Computed values

crystal	symmetry	case	theory	remark	average volume per atom [Å^3/atom]	experimental value
Hf₃IrPdIn₃	No. 174	(112̄0)-plane biaxial strain: +1%	PET-OMat-S (machine-learned potential)	-	20.5	-
CO₂	No. 60	at 1.5 GPa	HSE06+D3	-	13.5	CO2 (Pa-3) at ambient pressure: volume = 14.82 Å³/atom (150 K, diffraction)
C₄H₁₂Pb	No. 62	-	r²SCAN+rVV10	-	9.9	-
Fe2Pt3Co2	C2/m	-	HSE06	doubtful: the cell isn't fully relaxed	14.0	-
WMo₃S₆Se₂	No. 44	at 1 GPa	r²SCAN+D3(BJ)	-	18.2	-
Hf2VIn	P4/mmm	+1% biaxial strain in the (001) plane	r²SCAN	-	19.7	-
BaCuPS4	I-4	-	PBEsol	-	25.2	-
C₆H₄ClN₃	No. 2	at 0.5 GPa	rVV10	-	10.1	C6H4ClN3 (P-1) at ambient pressure: volume = 10.63 Å³/atom (100 K, diffraction)
Ir₂GaB	No. 63	-	PBEsol	-	12.3	-
Cu₂AlBSe₄	No. 82	-	PBEsol+D3	-	18.5	-
Zn₄STe₃	No. 156	-	PBEsol	-	25.7	-
W₅Al	No. 12	-	PET-OMat-S (machine-learned potential)	-	16.0	-
C10H4N2S2	P-1	-0.5% biaxial strain in the (010) plane	rVV10	-	12.2	unstrained C10H4N2S2 (P-1): volume = 12.78 Å³/atom (173 K, diffraction)
Ga₂STe₂	No. 44	-	LDA	-	26.8	-
Ru₃Rh₂NiAl₂	No. 123	-	PBEsol	-	13.0	-
ScNbInC	No. 164	-	PBEsol	-	16.6	-
Pt₂GeSn	No. 43	-	PBEsol	-	18.4	-
hexagonal Pd₂Si	-	(101̄0)-plane biaxial strain: +2%	HSE06	-	14.2	unstrained Pd2Si (P-62m): volume = 13.94 Å³/atom (diffraction)
YFeIn	No. 12	at 6 GPa	HSE06	doubtful: it relaxed to a cell whose proportions differ from the given one's by over 8%	21.1	-
MgV₂O₅	No. 63	at 6 GPa	SevenNet-l3i5 (machine-learned potential)	-	12.5	-
Cs2Li4UO6	P-3m1	-	PBEsol+U+D3(BJ)	-	13.9	-
ZnSc2O	R-3m	-	SevenNet-l3i5 (machine-learned potential)	doubtful: it relaxed to a cell whose proportions differ from the given one's by over 8%	16.2	-
LiFeSe₂	No. 141	-	PBEsol	-	16.9	-
MgAl₂SnO₆	No. 164	-	vdW-DF3-opt2	-	11.3	-
Mg₂SnTe₃	No. 164	-	r²SCAN	-	28.5	-
PrMo₂Si₂C	No. 123	(001)-plane biaxial strain: -0.75%	r²SCAN+rVV10	-	15.9	unstrained PrMo2Si2C (P4/mmm): volume = 16.01 Å³/atom (295 K, diffraction)
AgSnTlS₃	No. 63	(001)-plane biaxial strain: +1.6%	r²SCAN	-	24.6	-
VP₄	No. 15	(100)-plane biaxial strain: +0.5%	PET-MAD-S 1.6 (machine-learned potential)	-	15.8	-
C4H20B4Cl2N2O6	P-1	-	PET-OMat-S+D3(BJ) (machine-learned potential)	-	9.5	-
C4H4N6S2	C2/c	at 8 GPa	rVV10	-	9.1	C4H4N6S2 (C2/c) at ambient pressure: volume = 11.82 Å³/atom (293 K, diffraction)
MoW₂Se₃Te₃	No. 156	-	rev-vdW-DF2	-	23.1	-
In2Te3	Cmc21	+1% biaxial strain in the (001) plane	rev-vdW-DF2	-	34.7	unstrained In2Te3 (F-43m): volume = 35.18 Å³/atom (diffraction)